{"formula": "V5Ni", "sg": "P2/m", "case": "+0.5% biaxial strain in the (001) plane", "xc": "DFT (PBEsol)", "remark": "doubtful: it relaxed to a cell whose proportions differ from the given one's by over 8%", "DOS near E_F (about ±0.2 eV) [states/eV per atom]": 1.222, "elastic strain energy [meV/atom]": 0.571, "direction-averaged in-plane stress σ_ip (positive for tension) [GPa]": 1.329}
{"formula": "Ti2PtSi2", "sg": "Immm", "xc": "DFT-LDA", "DOS near E_F (about ±0.2 eV) [states/eV per atom]": 0.669}
{"formula": "BSe", "sg": "P63/mmc", "xc": "vdW-DF3-opt2", "DOS near E_F (about ±0.2 eV) [states/eV per atom]": 0.192, "average v_F [10⁵ m/s]": 10.44}
{"formula": "Be2ZnHgS4", "sg": "P-42m", "xc": "HSE06 hybrid DFT", "calculated direct band gap [eV]": 2.970}
{"formula": "Ca2AgSn", "sg": "Fm-3m", "xc": "r2SCAN meta-GGA", "density [g/cc]": 4.787, "mean distance to the closest neighbouring atom [Å]": 3.257, "a-axis lattice constant [Å]": 7.522, "⟨d⟩ from the Ca site to its 8 NNs [Å]": 3.257}
{"formula": "HfO2", "sg": "P42/nmc", "case": "at p = 7.5 GPa", "expt.": "HfO2 (P21/c) at ambient pressure: volume 11.53 Å³/atom (diffraction)", "xc": "DFT (PBEsol)", "volume [Å³ per atom]": 10.4}
{"formula": "Na2Ga2O2SSe", "sg": "Pm", "case": "(001) biaxial strain, ε_∥ = +2%, ε_⊥ = 0", "xc": "DFT (PBEsol)", "wavenumber of the lowest-lying optical phonon at the Brillouin zone centre (negative if imaginary) [cm⁻¹]": 72.62, "⟨ε_∞⟩": 4.056, "long-wavelength refractive index n_∞ averaged over polarisation directions": 2.014}
{"formula": "Al2B4N5As", "sg": "R3", "xc": "PET-OMAD-S (machine-learned potential)", "elastic tensor component C44 [GPa]": 79.12, "Poisson's ratio (Voigt–Reuss–Hill average)": 0.250, "isotropic aggregate V_P [km/s]": 9.902, "S-wave velocity of the polycrystalline material [km/s]": 5.715, "Debye characteristic temperature from elastic data [K]": 905.9}
{"formula": "Sr2Ag3In", "sg": "Cm", "xc": "BLYP", "remark": "doubtful: it includes the strain energy of another functional's geometry", "E_f [eV/atom]": -0.41}
{"formula": "LiHfPtAl", "sg": "F-43m", "xc": "LAK", "volume [Å³ per atom]": 15.8}
{"formula": "post-perovskite CaSnO3", "case": "uniaxially strained by -2% along [100]", "expt.": "unstrained CaSnO3 (Pnma): band gap 4.6 eV (powder, diffuse reflectance)", "xc": "HSE06 hybrid DFT", "calculated E_gap [eV]": 4.53}
{"formula": "AuZnGe", "sg": "F-43m", "xc": "HSE06 hybrid DFT", "calculated E_gap [eV]": 0.00}